NbKN2 (Pbca, orthorhombic) | r2SCAN meta-GGA | volume: 18.2 Å³/atom
CuMgNaSi (Pmn21, orthorhombic) | r2SCAN meta-GGA | volume: 20.4 Å³/atom
Ga4NiKGe2 (P4/mmm, tetragonal) | r2SCAN meta-GGA | volume: 18.7 Å³/atom
Nb2TaRbO8 (P1, triclinic) | r2SCAN+rVV10 | volume: 12.5 Å³/atom
TiVO5H (P21/c, monoclinic) | r2SCAN+U+rVV10 | volume: 10.8 Å³/atom
Y2MgZrO6 (P21/c) | HSE06 hybrid DFT | volume: 12.2 Å³/atom
RbK6Mo3O13 (P-1) | r2SCAN+U | volume: 19.2 Å³/atom
Zr3MoN6 (Ia-3) | r2SCAN meta-GGA | volume: 12.5 Å³/atom
Zr5Ge4 (P63/mcm) | DFT-LDA | volume: 18.1 Å³/atom
ScLuSr3O6 (R-3c, rhombohedral) | r2SCAN meta-GGA | volume: 14.7 Å³/atom
B2 zirconium cobalt (Pm-3m, cubic) | r2SCAN meta-GGA | volume: 16.5 Å³/atom [experiment: volume = 16.09 Å³/atom (diffraction)]
BaRb2SiO4 (P213, cubic) | r2SCAN meta-GGA | volume: 18.0 Å³/atom
TiCs3F7 (P4/mbm, tetragonal) | r2SCAN+rVV10 | volume: 19.6 Å³/atom [experiment: volume = 20.60 Å³/atom (diffraction)]
Ba5SrO6 (C2/m) | r2SCAN meta-GGA | volume: 20.6 Å³/atom
Ti12Li8B32F (R3m, rhombohedral) | r2SCAN meta-GGA | volume: 9.4 Å³/atom
WV7Lu3SiO24 (P1, triclinic) | HSE06 hybrid DFT | volume: 11.4 Å³/atom
GaHfRh2 (I4/mmm, tetragonal) | r2SCAN meta-GGA | volume: 15.3 Å³/atom
Be4HfC3 (R-3m, rhombohedral) | r2SCAN meta-GGA | volume: 8.3 Å³/atom
GdO2 (C2/m, monoclinic) | r2SCAN+rVV10 | volume: 13.3 Å³/atom
CsIr2B2 (I4/mmm) | r2SCAN+rVV10 | volume: 20.3 Å³/atom
Ta36Si17C18Sb (P-6m2) | r2SCAN meta-GGA | volume: 13.8 Å³/atom
Mg2Cd3SiO4(PO4)2 (I41/acd) | r2SCAN+rVV10 | volume: 10.7 Å³/atom
Re8TlTe8Se8Cl31 (P1, triclinic) | HSE06+D3 | volume: 26.6 Å³/atom
ordered Mg0.8Zn0.2O (C2/m, monoclinic) | r2SCAN meta-GGA | volume: 9.4 Å³/atom
Al12Rh16CsAs4 (P4/mmm, tetragonal) | r2SCAN meta-GGA | volume: 17.0 Å³/atom
BaSrMn2O6 (P31m) | r2SCAN meta-GGA | volume: 13.2 Å³/atom
Sc5GeS5 (C2/m, monoclinic) | r2SCAN meta-GGA | volume: 19.9 Å³/atom
NdLa2O4 (P3m1, trigonal) | r2SCAN meta-GGA | volume: 20.1 Å³/atom
Ni4ScSi (P-6m2, hexagonal) | r2SCAN meta-GGA | volume: 12.7 Å³/atom
plumbojarosite (PbFe6S4O28H12) | r2SCAN+U+rVV10 | volume: 10.1 Å³/atom
NiTeO3 (Pnma) | r2SCAN+U | volume: 11.7 Å³/atom
Ca12Si3O16(OH)4 (P-42c) | GGA-PBEsol | volume: 12.0 Å³/atom